DFT results

CuIn3 (#11) was studied in PBEsol, where its cell volume per atom equals 21 Å³ per atom.
Co2Sc2Si (#71) was studied in MACE-MPA-0 (machine-learned potential), where its cell volume per atom equals 15 Å³ per atom.
Within r2SCAN, CoIn2Sc3 (#123) (remark: doubtful) is found to have a cell volume per atom of 20 Å³ per atom.
Within PBEsol, Ba3Zn4Ge2 (C2/m) is found to have a cell volume per atom of 27 Å³ per atom.
Bi2O3 (Pbcn) was studied in r2SCAN, where its cell volume per atom equals 18 Å³ per atom. Experimentally, Bi2O3 (P-421c) has a volume of 16.91 Å³/atom (diffraction).
MoNbP3Ta (#38) was studied in r2SCAN, where its cell volume per atom equals 15 Å³ per atom.
Within TPSS, P5Ti4 (#87) is found to have a cell volume per atom of 17 Å³ per atom.
Within PBEsol, TiV5W6 (#71) is found to have a cell volume per atom of 14 Å³ per atom.
Within HSE06, zirconium ditelluride (#12) is found to have a cell volume per atom of 26 Å³ per atom.
Within r2SCAN, NiSe4V2 (#12) is found to have a cell volume per atom of 17 Å³ per atom. Experimentally, NiSe4V2 (C2/m) has a volume of 17.41 Å³/atom (diffraction).
Within PET-MAD-S 1.6 (machine-learned potential), Mg3Ir2Cu (Cmmm) is found to have a cell volume per atom of 15 Å³ per atom.
Mg3Ag2Ga4Al2 (P-3m1) was studied in r2SCAN, where its cell volume per atom equals 19 Å³ per atom.
Within r2SCAN-L, BiInMnZr6 (#174) is found to have a cell volume per atom of 22 Å³ per atom.
AgCuIn2STe3 (#8) was studied in r2SCAN, where its cell volume per atom equals 29 Å³ per atom.
SSn2Te (#26) was studied in r2SCAN, where its cell volume per atom equals 30 Å³ per atom.
CoLaSi3 (#107) was studied in PET-OMat-S (machine-learned potential), where its cell volume per atom equals 17 Å³ per atom.
TaTi (#129) was studied in SG4, where its cell volume per atom equals 17 Å³ per atom.
AuNi3Pb6 (#12) was studied in PBEsol, where its cell volume per atom equals 22 Å³ per atom.
chalcopyrite zinc silicon arsenide was studied in PET-OMat-S (machine-learned potential), where its cell volume per atom equals 22 Å³ per atom.
Within HSE06, HgMgTe4Zn2 (#156) is found to have a cell volume per atom of 32 Å³ per atom.
N2Zr3 (#71) was studied in r2SCAN+SOC, where its cell volume per atom equals 15 Å³ per atom.
F6MgMn2 (#148) was studied in MACE-MPA-0 (machine-learned potential), where its cell volume per atom equals 17 Å³ per atom.
Within r2SCAN, HI2K (#140) is found to have a cell volume per atom of 35 Å³ per atom.
BNi6Sc2 (#225) was studied in PBEsol, where its cell volume per atom equals 12 Å³ per atom.
Within PBEsol, MgZn3S2Te2 (Pmm2) is found to have a cell volume per atom of 24 Å³ per atom.
Within PBEsol, Ag5Au6Cu (#71) is found to have a cell volume per atom of 16 Å³ per atom.
Within SevenNet-0 (machine-learned potential), Nb3Ni (Pm-3n) is found to have a cell volume per atom of 17 Å³ per atom.
Within EAM (force field), Ni5PdPt4 (#123) is found to have a cell volume per atom of 13 Å³ per atom.
HOSY (#11) was studied in PBEsol, where its cell volume per atom equals 15 Å³ per atom.
Within r2SCAN, La2Cr2CSi2 (I4/mmm) is found to have a cell volume per atom of 19 Å³ per atom.
HfN5Nb4 (#87) was studied in r2SCAN, where its cell volume per atom equals 11 Å³ per atom.
cubic perovskite lead metagermanate was studied in vdW-DF, where its cell volume per atom equals 13 Å³ per atom. Experiment gives PbGeO3 (R-3) a volume of 17.08 Å³/atom (293 K, diffraction).